Compound & Symmetry & System & observed & Theory & Volume per atom [Å³/atom] \\
\hline
HfZrMo4 & F-43m & - & - & DFT-HSE06 & 17.9 \\
Rb$_{2}$CaCdF$_{6}$ & Fm-3m, #225 & - & - & DFT-PBEsol & 17.3 \\
Ti4MoV3C4 & R3m & - & - & r2SCAN+SOC & 12.2 \\
CaRuO$_{4}$ & I4$_{1}$/a, #88 & under biaxial strain of -1% in the (001) plane & - & DFT-HSE06 & 12.9 \\
TiTaCo$_{2}$Si$_{2}$ & Amm2, #38 & under biaxial strain of -3.6% in the (010) plane & - & rev-vdW-DF2 & 13.0 \\
BeCu$_{2}$GeSe$_{3}$S & Cm, #8 & - & - & r2SCAN+rVV10 & 19.2 \\
Y$_{2}$RuNi$_{3}$ & R-3m, #166 & - & - & DFT-HSE06 & 15.6 \\
PtSn$_{2}$S$_{3}$Se$_{3}$ & P3m1, #156 & - & - & r2SCAN+rVV10 & 23.0 \\
Ag$_{2}$HgSnS$_{2}$Se$_{2}$ & Fmm2, #42 & - & - & HSE12s & 26.6 \\
hafnium diantimonide & P4/nmm, #129 & - & HfSb2 (Pnnm): volume = 24.00 Å³/atom (diffraction) & MS1 & 23.7 \\
CuInSnS$_{4}$ & I-4, #82 & - & - & DFT-r2SCAN & 23.8 \\
ordered Hg$_{0.5}$Zn$_{0.5}$Te & Pmc2$_{1}$, #26 & - & - & DFT-PBEsol & 31.0 \\
Rb$_{2}$CrF$_{5}$ & P4/mmm, #123 & under biaxial strain of +3% in the (001) plane & unstrained Rb2CrF5 (Pnma): volume = 16.11 Å³/atom (diffraction) & DFT-PBEsol & 19.6 \\
CaRu$_{2}$Ge$_{2}$ & I4/mmm, #139 & - & - & N12 & 17.6 \\
L12 NbCo$_{3}$ & - & - & - & DFT-PBEsol & 11.5 \\
HfGa$_{3}$ & Fmmm, #69 & - & HfGa3 (I4/mmm): volume = 17.01 Å³/atom (diffraction) & rMS-RPBEl & 16.8 \\